Calculated properties

When LaScP$_{2}$ (No. 166) (on the lattice of LaYP2) is calculated with DFT-r2SCAN, the theoretical band gap is 0.00 eV.
When TiPdGe (No. 216) is calculated with DFT-HSE06, the theoretical band gap is 0.99 eV.
We ran DFT-PBEsol on In$_{5}$PAs$_{3}$Sb (No. 44) and found that its cell volume per atom is 28.8 Å3/atom.
We ran DD-RSH-CAM on C$_{4}$H$_{6}$N$_{6}$O$_{3}$ (No. 15) (at 2 GPa) and found that its theoretical band gap is 5.27 eV.
We ran PET-OMAD-S (machine-learned potential) on InB$_{5}$N$_{3}$P$_{3}$ (No. 8) and found that its ΔH$_{f}$ is -0.37 eV atom⁻¹.
When C$_{10}$H$_{6}$N$_{4}$O$_{4}$ (No. 69) (at 1 GPa) is calculated with vdW-DF3-opt1, the theoretical E$_{g}$ (direct) is 1.744 eV.
We ran DFT-r2SCAN on SrCaLa$_{2}$Ag$_{2}$S$_{6}$ (No. 6) and found that its theoretical E$_{g}$ (direct) is 1.671 eV.
When Y3GaO6 (Cmc21) (+1% biaxial strain in the (001) plane) is calculated with PET-MAD-S 1.6 (machine-learned potential), the total energy per atom referenced to zero strain is 2.231 meV/atom and the average in-plane stress (tensile positive) is 2.631 GPa.
We ran DFT-r2SCAN on SnSe$_{2}$ (tin diselenide) (No. 60) (remark: doubtful) and found that its refractive index at a wavelength of 589 nm is 3.598 and its extinction coefficient at 589 nm is 1.322. Measurements on SnSe2 (P-3m1) find a refractive index of 3.26 (at 589 nm, middle principal value).
We ran PET-MAD-S 1.6 (machine-learned potential) on Hf$_{3}$Si$_{5}$Ge (No. 5) and found that its ΔH$_{f}$ is -0.45 eV atom⁻¹.
We ran SevenNet-l3i5 (machine-learned potential) on Hf$_{6}$ZrTiAs$_{2}$ (No. 123) (remark: doubtful: the cell is unstable against strain in DFT) and found that its C$_{11}$ is 134.8 GPa, its C$_{12}$ is 35.24 GPa, its C$_{13}$ is 63.22 GPa, its C$_{33}$ is 107.9 GPa and its C$_{44}$ is -140.1 GPa.
We ran r2SCAN+rVV10 on Nb2MoSe2Te4 (P3m1) and found that its lattice parameter a is 3.543 Å, its unit-cell parameter c is 21.35 Å, its ρ$_{calc}$ is 6.797 g/cm^3 and its nearest-neighbor distance averaged over all atoms is 2.716 Å.
We ran DFT-PBEsol on Rh$_{4}$NiPdZn$_{6}$ (No. 139) and found that its cell volume per atom is 13.0 Å3/atom.
We ran MACE-MPA-0 (machine-learned potential) on LuCo$_{3}$CuC (No. 191) (remark: without LO-TO splitting) and found that its highest phonon wavenumber at q = 0 (without LO–TO splitting) is 557 cm-1.
When titanium dioxide-II (No. 60) is calculated with DFT-r2SCAN, the lattice parameter a is 4.550 Å, the b is 5.515 Å, the unit-cell parameter c is 4.909 Å, the ρ$_{calc}$ is 4.306 g/cm^3, the nearest-neighbor distance averaged over all atoms is 1.880 Å and the minimum Ti–neighbor distance d$_{min}$ is 1.880 Å. Experiment gives it a = 4.531, b = 5.501, c = 4.906 Å (powder, on the paper's own axes) and a density of 4.33 g/cm³ (columbite TiO2-II).
When K$_{2}$ScTlCl$_{6}$ (No. 146) is calculated with DFT-PBEsol, the lattice parameter a is 7.480 Å, the unit-cell parameter c is 37.54 Å, the ρ$_{calc}$ is 2.959 g/cm^3 and the nearest-neighbor distance averaged over all atoms is 2.660 Å.
When Fe$_{2}$Pd (No. 164) is calculated with EAM (force field), the cell volume per atom is 12.6 Å3/atom.
When PdSi (palladium monosilicide) (No. 216) is calculated with RPA@r2SCAN, the total energy with respect to the Pnma structure is 620.9 meV/atom.
We ran PET-OMat-S (machine-learned potential) on FeCo$_{6}$Sb (No. 123) and found that its Voigt–Reuss–Hill shear modulus is 71.58 GPa, its E$_{VRH}$ is 178.4 GPa, its C$_{11}$ is 180.9 GPa, its C$_{12}$ is 66.14 GPa, its C$_{13}$ is 96.54 GPa and its C$_{33}$ is 175.1 GPa.
When Sn2Pt3S5Se5 (P3m1) (at 2 GPa) is calculated with rev-vdW-DF2, the mean density of states in a window of roughly ±0.4 eV centred on E$_{F}$ is 0.185 states/eV per atom.
When Hg$_{3}$Zn$_{5}$S$_{7}$Se (No. 156) is calculated with DFT (LDA) (remark: doubtful: it includes the strain energy of another functional's geometry), the ΔH$_{f}$ is -0.60 eV atom⁻¹.
When In$_{3}$Al$_{2}$PSb$_{4}$ (No. 5) (-3% biaxial strain in the (001) plane) is calculated with DFT-r2SCAN, the theoretical E$_{g}$ (direct) is 1.037 eV.
We ran DFT-r2SCAN on CaSb$_{4}$ (No. 14) and found that its ΔH$_{f}$ is -0.39 eV atom⁻¹.
When 1T-PdSe2 (P-3m1) is calculated with DFT-r2SCAN, the optical reflectance for 589 nm light is 64.38 %, the refractive index at a wavelength of 589 nm is 3.276, the extinction coefficient at 589 nm is 4.302, the refractive index at a wavelength of 193 nm is 1.436 and the extinction coefficient at 193 nm is 0.668.